tetragonal ordered BaZr0.5Hf0.25Ti0.25O3 in I4mm | MACE-MPA-0 (machine-learned potential) | formation energy: -3.37 eV/atom
trigonal WNb2CN2 in P3m1, neutral Nb monovacancy (next to 3 C and 3 N), 24-atom supercell | PBE | density of states within about 0.4 eV of the Fermi level: 0.228 states/eV per atom
MgSiN2 in R-3m, (11-20) surface, 8.5 Å film | PBE | electron affinity: 2.32 eV
rhombohedral AlInS3(11-20) slab in R3c, thickness t = 9.4 Å | PBEsol | surface energy: 0.54 J/m2
orthorhombic FeCo(0 1 0) slab in Cmme, thickness t = 7.9 Å | MACE-MPA-0 (machine-learned potential) | surface energy: 2.33 J/m2
hexagonal ScCs2AsSe in P-6m2 | PBEsol | lattice constant a: 4.522 Å | lattice constant c: 10.98 Å | density: 3.966 g/cm³ | mean distance to the nearest neighbour: 3.042 Å | mean distance from Sc to its 3 nearest neighbours: 2.611 Å
Pb3SnI8 in P2/m | PBE+D3 | mean electron effective mass: 0.32 m_e
monoclinic AlSc2N3(0 1 0) slab in C2/c, thickness t = 9.3 Å | PBEsol | ionization energy: 4.06 eV
NaTaO3 in R-3 | PBE | elastic constant C44: 23.52 GPa | Poisson's ratio (Hill average): 0.290 | longitudinal speed of sound in a polycrystal: 4.571 km/s | transverse speed of sound in a polycrystal: 2.484 km/s | elastic Debye temperature: 347.9 K
monoclinic ordered NaAgSb2Se3.5S0.5 in Cm | PBEsol | mean distance from Ag to its 6 nearest neighbours: 2.849 Å | mean distance from Na to its 6 nearest neighbours: 2.902 Å
L11 NiCu(11-20) slab, thickness t = 8.7 Å | LDA | computed band gap: 0.00 eV
tetragonal Ga3N2As(1 0 0) slab in I-4m2, thickness t = 7.0 Å | PBE+D3(BJ) | density of states within about 0.2 eV of the Fermi level: 0.089 states/eV per atom
NiAs2, (001)-oriented slab, thickness ≈ 9 Å, Pd substituted for the outermost Ni | PBE | work function: 4.57 eV
alpha-cristobalite SiO2 | MACE-MPA-0+D3(BJ) (machine-learned potential) | volume: 14.0 Å³/atom; vs measured: volume = 14.36 Å³/atom (301 K, diffraction)
3R-MoTe2 in R3m, sheet, 1 layer | rev-vdW-DF2 | electron affinity: 3.97 eV; vs measured: MoTe2 (P63/mmc): electron affinity = 4.14 eV (film, 5.6 nm, UPS valence edge combined with the Tauc gap)
antifluorite Na2O(1 1 1) slab, thickness t = 9.6 Å | PBEsol | electron affinity: 1.46 eV
cubic Ge7C in P-43m | PBE | bulk modulus: 72 GPa
hexagonal IrRu in P-6m2, neutral interstitial H atom, 36-atom supercell | LDA | density of states within about 0.4 eV of the Fermi level: 0.937 states/eV per atom
monoclinic ordered Cd0.5Zn0.5Cl2 in C2/m, atomically thin sheet, 2-layer | PBEsol+D3(BJ) | electron affinity: 4.04 eV
Li2CaSi in P4/mmm | PBE | formation energy: 0.00 eV/atom
trigonal ordered Al0.5Ga0.5N in P3m1, Ti incorporated on the Al sublattice (site 3 of 3), 8.33% Ti doping | PBEsol | lattice constant a: 3.160 Å | lattice constant c: 15.30 Å | mean distance from the doped site to its 4 nearest neighbours: 1.977 Å | change in volume per atom: 0.903 %
TiWO4 in I-4m2, (100) surface, 5.8 Å film | r2SCAN | surface energy: 1.40 J/m2
trigonal AlGa2As2Sb(11-20) slab in P3m1, thickness t = 10.4 Å | PBEsol | electron affinity: 4.21 eV
orthorhombic ordered Sn0.25Si0.25Ge0.5 in I2_12_12_1 | GFN1-xTB (tight binding) | volume: 25.4 Å³/atom